DFT-PBEsol predicts that HfV₃C₄ (Pm3̄m) (remark: without LO-TO splitting) has a highest zone-center phonon of 808 cm⁻¹.

PET-MAD-S 1.6 (machine-learned potential) gives Al₆NP₅ (P3m1) (remark: without LO-TO splitting) a highest zone-center phonon of 713 cm⁻¹.

DFT-HSE06 gives Zn₂InSb₂ (P3̄m1) (remark: without LO-TO splitting) a highest zone-center phonon of 144 cm⁻¹.

DFT-r2SCAN predicts that Ga5As4Sb (Imm2) (on the lattice of Al5As4Sb) (remark: without LO-TO splitting) has a highest zone-center phonon of 261 cm⁻¹.

DFT (LDA) gives MgZn₄S₅ (I4̄) (remark: without LO-TO splitting) a highest zone-center phonon of 376 cm⁻¹.

DFT-r2SCAN gives NiPdSn (I4/mmm) (remark: without LO-TO splitting) a highest zone-center phonon of 220 cm⁻¹.

DFT-PBEsol gives anatase TiO₂ (I4₁/amd) (+1.6% uniaxial strain along [001], other dimensions held) (remark: without LO-TO splitting) a highest zone-center phonon of 612 cm⁻¹. Experiment gives unstrained TiO2 (anatase, I41/amd) a highest zone-centre phonon of 639 cm⁻¹ (powder, Raman).

SevenNet-0 (machine-learned potential) gives Pt₆InSi (P4/mmm) (remark: without LO-TO splitting) a highest zone-center phonon of 165 cm⁻¹.